First-principles data

AsPSe<sub>3</sub> (C2/m) by r2SCAN+D3(BJ) → mean atomic volume 23.3 Å^3/atom
ordered Mg<sub>0.5</sub>Zn<sub>0.5</sub>Te<sub>0.75</sub>Se<sub>0.25</sub> (Pm) by PET-OMat-S+D3(BJ) (machine-learned potential) → mean atomic volume 28.9 Å^3/atom
La<sub>4</sub>PSeS<sub>2</sub> (I-4m2) by SevenNet-l3i5 (machine-learned potential) → mean atomic volume 26.8 Å^3/atom
Sc<sub>2</sub>SbSe (C2/m) by r2SCAN+D3(BJ)+SOC → mean atomic volume 22.4 Å^3/atom
Au<sub>8</sub>In<sub>2</sub>SnPbSb<sub>4</sub> (Cmmm) by DFT-r2SCAN → mean atomic volume 23.4 Å^3/atom
InGa<sub>5</sub>TeSe<sub>5</sub> (Cm) by r2SCAN+D3(BJ) → mean atomic volume 26.5 Å^3/atom
α-cristobalite SiO<sub>2</sub> by non-SCC DFTB (tight binding) → mean atomic volume 13.5 Å^3/atom [lab value: volume 14.36 Å³/atom (301 K, diffraction)]
Ga<sub>3</sub>PAs<sub>2</sub> (C2/m) by r2SCAN+D3(BJ) → mean atomic volume 17.9 Å^3/atom